DFT results

When ordered Hf0.5Zr0.5S0.5Se1.5 [P-3m1] is calculated with HSE06+D3(BJ), the calculated largest gap near EF is 0.970 eV and the calculated ε(lowest unoccupied) − ε(highest occupied) is 0.970 eV. We ran r2SCAN0 on ordered Hg0.25Zn0.75S [Pm] and found that its calculated largest gap near EF is 3.137 eV and its calculated ε(lowest unoccupied) − ε(highest occupied) is 3.137 eV. When a neutral V(W) center in InWO4F [C2/m] (42-atom cell) is calculated with DD-r2SCANH, the calculated largest gap near EF is 5.344 eV, the calculated ε(lowest unoccupied) − ε(highest occupied) is 5.344 eV, the total spin magnetic moment of the cell is 6 Bohr magnetons and the largest atomic spin magnetic moment is 1.652 Bohr magnetons. We ran SCAN+rVV10 on BaBi2O6 (barium bismuth oxide) [Fddd] and found that its calculated largest gap near EF is 1.489 eV and its calculated ε(lowest unoccupied) − ε(highest occupied) is 1.489 eV. As measured, BaBi2O6 (P-31m) has an optical gap of 1.93 eV (diffuse reflectance). When Fe substituting for Cu in chalcopyrite CuBSe2 [I-42d] (1 in 8) is calculated with r2SCAN, the calculated largest gap near EF is 1.117 eV and the calculated ε(lowest unoccupied) − ε(highest occupied) is 1.117 eV. We ran DD-r2SCANH on Ga2Te5 (gallium telluride) [I4/m] and found that its calculated largest gap near EF is 1.594 eV and its calculated ε(lowest unoccupied) − ε(highest occupied) is 1.594 eV. In the lab, Ga2Te5 (I4/m) shows a smallest direct gap of 1.36 eV (film, optical absorption corrected for scattering). When ordered Ga0.5Al2.5N2P [Cm] is calculated with BLYP, the calculated largest gap near EF is 0.506 eV and the calculated ε(lowest unoccupied) − ε(highest occupied) is 0.506 eV. When an In(Cd) center in CdF2 (cadmium fluoride) [P4_2/mnm] (1 in 8) is calculated with vdW-DF2, the calculated largest gap near EF is 2.600 eV and the calculated ε(lowest unoccupied) − ε(highest occupied) is 0.000 eV. In experiments on undoped CdF2 (Fm-3m), the band gap is 8.0 eV (approximate).